PBE+U gives MnLaCsO<sub>4</sub> (space group No. 129) a maximum atom-resolved spin moment of 3.150 μ_B.
PBE+D3(BJ) predicts that TaPtS4 (space group P2/m) has a cell volume per atom of 19.1 A^3/atom.
MACE-MPA-0 (machine-learned potential) gives Hf2ZrSiS8 (space group Cm) a lowest q = 0 optical phonon frequency ν<sub>opt</sub> (minus sign if imaginary) of 24.04 cm-1.
DFT (PBEsol) predicts that CdZnHg2Te4 (space group P-42m) (+3% uniaxial strain along [001]) (remark: without LO-TO splitting) has a top zone-centre optical mode of 168 cm-1.
DFT (PBEsol) predicts that ordered Si<sub>0.5</sub>Ge<sub>0.25</sub>Sn<sub>0.25</sub> (space group No. 156) (+1.6% uniaxial strain along [11-20], other dimensions held) has a mean distance to the closest neighbouring atom of 2.437 Å, a shortest bond length from Ge to its first coordination sphere of 2.470 Å and a longest Ge–X distance (X = first-shell neighbor) of 2.654 Å.
GW (G₀W₀@PBEsol) predicts that AgNCO (space group No. 160) has a calculated E<sub>gap</sub> of 3.50 eV.
SCAN gives TaHfCN (space group No. 160) (on the lattice of HfZrCN) an electronic density of states near the Fermi level (within about 0.2 eV) of 0.316 states/eV per atom and an average electron speed at the Fermi level of 7.099 10⁵ m/s.
DFT (PBE) predicts that MoTiN<sub>2</sub> (space group No. 166) (at 3 GPa) has an electronic density of states near the Fermi level (within about 0.2 eV) of 0.551 states/eV per atom and an average electron speed at the Fermi level of 5.340 10⁵ m/s.
AM05 predicts that MnCrP<sub>2</sub> (space group No. 164) (remark: doubtful: it includes the strain energy of another functional's geometry) has an enthalpy of formation of -0.56 eV/atom.
DFT (PBEsol) gives Au<sub>4</sub>Co<sub>4</sub>YLaAs<sub>4</sub> (space group No. 6) (+1% uniaxial strain along [100]) a net magnetic moment μ of 0.09 Bohr magnetons per atom.
In experiments on unstrained In2Ag (I4/mcm), the volume is 22.17 Å³/atom (diffraction). PET-OMAD-S (machine-learned potential) predicts that CuAl2-type In<sub>2</sub>Ag (+1.6% biaxial strain in the (001) plane) has a cell volume per atom of 22.1 A^3/atom.
In the lab, unstrained HfSe2 (1T, P-3m1) shows a smallest direct gap of 2.02 eV (reflectivity). B3PW91 predicts that 1T-HfSe2 (space group P-3m1) (+0.8% biaxial strain in the (0001) plane) has a calculated E<sub>g</sub>^dir of 2.566 eV.
In experiments on unstrained Fe0.5Ni0.5 (alloy, Fm-3m), the saturation moment per atom is 1.65 μB (magnetisation). PW91 predicts that L10 NiFe (space group No. 123) (+1% biaxial strain in the (001) plane) has a net magnetic moment μ of 1.62 Bohr magnetons per atom.
r2SCAN+rVV10 predicts that NiGeSe<sub>2</sub> (space group No. 99) (remark: doubtful) has an electronic density of states near the Fermi level (within about 0.2 eV) of 0.269 states/eV per atom.
r2SCAN meta-GGA predicts that Zr<sub>2</sub>CN (space group No. 123) (-1.5% uniaxial strain along [001]) has an electronic density of states near the Fermi level (within about 0.2 eV) of 0.234 states/eV per atom, an average electron speed at the Fermi level of 8.538 10⁵ m/s, an E<sub>strain</sub> of 4.385 meV per atom and a uniaxial tensile stress (negative in compression) of -7.713 GPa.
PET-MAD-S 1.6 (machine-learned potential) gives Na<sub>6</sub>CTe (space group No. 187) an enthalpy of formation of 0.09 eV/atom.
DFT (PBEsol) gives Ti3AlC2 (space group P63/mmc) a cell volume per atom of 12.4 A^3/atom.
DFT (PBE) gives Al<sub>2</sub>GaInSe<sub>6</sub> (space group No. 146) (+2.4% biaxial strain in the (0001) plane) a perpendicular strain ε<sub>⊥</sub> along the (0001) normal of -1.632 %.
DFT (PBEsol) gives SnIn<sub>4</sub>Ag<sub>5</sub> (space group No. 8) (-2% biaxial strain in the (010) plane) a cell volume per atom of 20.7 A^3/atom.
DFT-LDA predicts that ordered Na<sub>0.25</sub>Li<sub>0.75</sub>H (space group No. 47) (-1.5% biaxial strain in the (100) plane) has a conduction-band effective mass of 0.35 m₀.
DFT (PBE) predicts that a 2D sheet of TaFeSe<sub>4</sub> (+3.6% uniaxial strain along a shortest lattice vector, other dimensions held) has a mean distance to the closest neighbouring atom of 2.463 Å, a thickness d from the bottommost to the topmost atom of 3.312 Å, a shortest bond length from Fe to its first coordination sphere of 2.428 Å and a longest Fe–X distance (X = first-shell neighbor) of 2.468 Å.
DFT (PBEsol) predicts that a 2D sheet of HfSeTe (+3% biaxial strain in its plane) (remark: without LO-TO splitting) has a top zone-centre optical mode of 197 cm-1.
DFT (PBEsol) predicts that Zn<sub>5</sub>S<sub>2</sub>Se<sub>2</sub>Te (space group No. 119) has a cell volume per atom of 22.1 A^3/atom.
MACE-MPA-0 (machine-learned potential) gives SrZnAl2As (space group P3m1) (remark: without LO-TO splitting) a top zone-centre optical mode of 267 cm-1.
r2SCAN meta-GGA predicts that ThRb<sub>2</sub>F<sub>6</sub> (space group No. 189) (on the lattice of K2ThF6) (remark: without LO-TO splitting) has a top zone-centre optical mode of 471 cm-1.
DFT (PBE) predicts that Fe<sub>3</sub>Mn (space group No. 123) has an enthalpy of formation of 0.07 eV/atom.
PBE+D3(BJ) predicts that VHfSe<sub>4</sub> (space group No. 10) (at 4 GPa) has a cell parameter a of 5.721 Å, a unit-cell parameter b of 3.458 Å, a c lattice constant of 6.016 Å, a mass density of 7.607 g/cm^3, a mean distance to the closest neighbouring atom of 2.522 Å and a V-site bond length averaged over the 6 nearest neighbours of 2.504 Å.
DFT (PBEsol) gives AlIrRuTi (space group No. 99) (remark: without LO-TO splitting) a top zone-centre optical mode of 409 cm-1.
EAM (force field) predicts that Zr2Ag (space group I4/mmm) (remark: doubtful: it relaxed to a cell whose proportions differ from the given one's by over 8%; without LO-TO splitting) has a top zone-centre optical mode of 179 cm-1.
PET-OMat-S (machine-learned potential) predicts that Al<sub>4</sub>VHgSe<sub>8</sub> (space group No. 216) (remark: without LO-TO splitting) has a top zone-centre optical mode of 333 cm-1.
PET-OMat-S (machine-learned potential) gives Mn<sub>2</sub>PI (space group No. 156) (remark: not the ground state; doubtful: it relaxed to a cell whose proportions differ from the given one's by over 8%) a shear modulus (VRH average) of 4.40 GPa, an aggregate Young's modulus Y (VRH) of 12.20 GPa, a C<sub>11</sub> of 29.21 GPa, a C<sub>12</sub> of 14.66 GPa, a C<sub>13</sub> of 7.78 GPa and a C<sub>33</sub> of 43.14 GPa.
Experimentally, ZrO2 (P42/nmc) has a volume of 11.13 Å³/atom (diffraction). PET-OMat-S (machine-learned potential) gives tetragonal zirconia a cell volume per atom of 11.6 A^3/atom.